Cu1 Dy1 O3 [#62]; r2SCAN+U; volume 10.7 Å³ per atom
TaNi2Te2 [Pnma]; r²SCAN; volume 20.8 Å³ per atom [expt.: volume = 19.68 Å³/atom (diffraction)]
Ca3 Sb2 [#149]; HSE06; volume 33.2 Å³ per atom
Be5 Cu2 Ni5 Zn2 [#25]; r²SCAN; volume 9.8 Å³ per atom
As1 Ge2 Ni10 O16 [#166]; r²SCAN; volume 9.9 Å³ per atom
Cu3 Si2 Y2 Zn12 [#166]; r²SCAN; volume 14.9 Å³ per atom
Cu1 Ge1 Pa1 [#194]; r²SCAN; volume 18.9 Å³ per atom
Bi2 I6 Sb1 Te2 Tl1 [#5]; r2SCAN+rVV10; volume 41.4 Å³ per atom
C5 Nb2 Ta4 [#166]; r²SCAN; volume 11.9 Å³ per atom
Au1 Cu1 Si1 Te3 [#9]; r²SCAN; volume 27.6 Å³ per atom
Al1 Ir5 O24 V6 [#44]; HSE06; volume 12.1 Å³ per atom
MgMnNiAl [F-43m]; r²SCAN; volume 14.0 Å³ per atom